Simulation summary

[r2SCAN] GaAl2BN4 in P21: average volume per atom = 10.1 Å3/atom
[r2SCAN+D4] GeHfPt2SiZr in P2_1/m, No. 11: average volume per atom = 16.5 Å3/atom
[r2SCAN+rVV10] YNiTiS5 in P3: average volume per atom = 20.1 Å3/atom
[r2SCAN] Ti3CrCo4GeSi3 in Pm: average volume per atom = 12.8 Å3/atom
[r2SCAN+rVV10] HfN2Sn in R3m, No. 160: average volume per atom = 15.4 Å3/atom
[r2SCAN+rVV10] Cu2HfS3 in Cmc2_1, No. 36, non-spin-polarized: average volume per atom = 17.6 Å3/atom
[r2SCAN] AuBe in Cmcm, No. 63: average volume per atom = 12.8 Å3/atom; vs experiment: AuBe (P213): volume 12.71 Å³/atom (diffraction)
[r2SCAN] Sc2Sr2Te5 in Pnma, No. 62: average volume per atom = 32.5 Å3/atom
[r2SCAN] Fe2Rh in P-3m1, No. 164: average volume per atom = 13.0 Å3/atom
[r2SCAN] AlO5RhZr in Cc, No. 9: average volume per atom = 10.9 Å3/atom
[r2SCAN] HfMgMn2 in Pmc2_1, No. 26: average volume per atom = 17.6 Å3/atom
[r2SCAN] SiTi3 in I-42m, No. 121: average volume per atom = 16.2 Å3/atom
[r2SCAN+U] FeGaO10Zn7 in R3m, No. 160: average volume per atom = 11.4 Å3/atom
[r2SCAN+rVV10] MnSe3Zr in P-31c, No. 163: average volume per atom = 23.5 Å3/atom
[r2SCAN] Ga6Se in P-1, No. 2: average volume per atom = 21.2 Å3/atom
[r2SCAN] CoMnGaCrN4 in Pmn21: average volume per atom = 10.8 Å3/atom